Simulation summary

| Compound | Space group | Theory | Remark | Result | lab value |
|---|---|---|---|---|---|
| InGaS2 | R3m | PET-OMAD-S+D3(BJ) (machine-learned potential) | without LO-TO splitting | highest optical phonon frequency at Γ 332 cm^-1 | - |
| L12 FePd3 | - | DFT (PBE) | - | average Fermi velocity 2.754 10⁵ m/s; spin polarisation near the Fermi level -52.37 %; GH 67.52 GPa; E_VRH 178.7 GPa; elastic tensor component C11 224.6 GPa; elastic tensor component C12 141.2 GPa | C11 = 206 GPa (L12 ordered (Cu3Au type), 80 K) |